Compound, Space group, System, Theory, Remark, Result, measured
Ir2MnAl, Cmcm, -, r2SCAN meta-GGA, -, magnetic moment 0.0 μB/atom, -
tetragonal LiCuTe, "P4/nmm, tetragonal", -, r2SCAN meta-GGA, -, formation energy -0.6 eV per atom, -
Rb4Pb2Ti3O7, P-1, no spin, r²SCAN+rVV10, -, V/N 23 Å^3/atom, -
monoclinic AgBi₂FeS₅, "P2/m, monoclinic", -, r2SCAN meta-GGA, -, largest atom-resolved magnetic moment 3.38 μ_B; μ0M 0.00 T; energetic preference for ferromagnetism over the lowest-lying alternative ordering -428.4 meV per magnetic atom, -
hexagonal ErPt₂B, "P6₂22, hexagonal", -, r2SCAN meta-GGA, -, formation energy -1.1 eV per atom, -
FeVO4, F-43m, -, GGA-PBE, -, V/N 23 Å^3/atom, FeVO4 (Cmcm): volume 11.86 Å³/atom (diffraction)
Heusler Mn₂VAl, "Fm-3m, cubic", -, GGA-PBEsol, -, formation energy -0.3 eV per atom, -
clinopyroxene NaGe₂VO₆, -, -, r²SCAN+rVV10, -, largest atom-resolved magnetic moment 1.49 μ_B; μ0M 0.00 T; energetic preference for ferromagnetism over the lowest-lying alternative ordering -10 meV per magnetic atom, -
hexagonal YbCdSi, "P6₃/mmc, hexagonal", -, r2SCAN meta-GGA, -, magnetic moment 0.0 μB/atom, -
Li₂WO₄(IV), -, -, HSE06 hybrid DFT, -, calculated smallest direct gap 5.38 eV; ρ_calc 5.99 g/cm³; decomposition energy ΔEd (compound minus competing phases) 33 meV atom⁻¹, -
Ba2C2S, P4/nmm, -, r2SCAN meta-GGA, -, V/N 27 Å^3/atom, -
monoclinic Cr₂OF₅, "C2, monoclinic", -, r²SCAN+U+rVV10, -, V/N 11 Å^3/atom, -
CrWO4, C2/m, -, r2SCAN meta-GGA, -, magnetic moment 0.0 μB/atom, -
monoclinic Na₄ReN₃, "Cc, monoclinic", -, r2SCAN meta-GGA, -, compression modulus 45 GPa, -
orthorhombic Cs₂NaFe₃As₄, "Ibam, orthorhombic", -, r2SCAN meta-GGA, -, magnetic moment 0.0 μB/atom, -
trigonal Ba₄Ni₃O₉, "P312, trigonal", -, r²SCAN+U, the magnetic order is undecided, magnetic moment 0.0 μB/atom, -
Cd2Sb2O7, Fd-3m, -, r2SCAN meta-GGA, -, calculated electronic band gap 1.3 eV, -
KSnAs, P63mc, -, HSE06 hybrid DFT, -, calculated smallest direct gap 0.80 eV, -
monoclinic Ca₂MnCl₆, "C2/m, monoclinic", element: Mn, PBEsol+U+V (U and V by linear response), -, maximum local magnetic moment (PBEsol+U+V) 4.50 μ_B, -
cubic V₂O₅, "I2₁3, cubic", -, r2SCAN meta-GGA, -, ρ_calc 1.52 g/cm³; decomposition energy ΔEd (compound minus competing phases) 72 meV atom⁻¹; E_coh per atom 5.77 eV per atom, "V2O5 (orthorhombic, Pmmn): cohesive energy 3802 kJ/mol (atomization energy at 0 K); V2O5 (rhombic, Pmmn): density 3.357 g/cm³ (291 K)"
K2CrS2, Ibam, -, r²SCAN+rVV10, -, V/N 26 Å^3/atom, -
orthorhombic AsOBr₃, "Pnma, orthorhombic", -, r²SCAN+D4, -, magnetic moment 0.0 μB/atom, -
beta-SbO2, C2/c, -, r²SCAN+rVV10, -, G-modulus 78 GPa; Young's modulus 188 GPa, -
tetragonal Cs₂Mn₃Cl₁₂, "P-4m2, tetragonal", -, GGA-PBE, -, largest atom-resolved magnetic moment 3.37 μ_B; μ0M 0.25 T; absolute DOS spin polarization at EF 24 %; energetic preference for ferromagnetism over the lowest-lying alternative ordering 3 meV per magnetic atom, -